Simulation summary

crystal	space group	system	method	atomic volume [Å^3/atom]	experiment
monoclinic Ta2Li	P2_1/m	at 15 gigapascals	DFT (r2SCAN)	15	-
hexagonal BN	P-6m2	-	GFN1-xTB (tight binding)	9	BN (F-43m): volume 5.91 Å³/atom (diffraction)
ZrMoC2	R3m	-	BLYP	12	-
tetragonal CoNi5	P4/mmm	-	DFT-PBEsol	10	-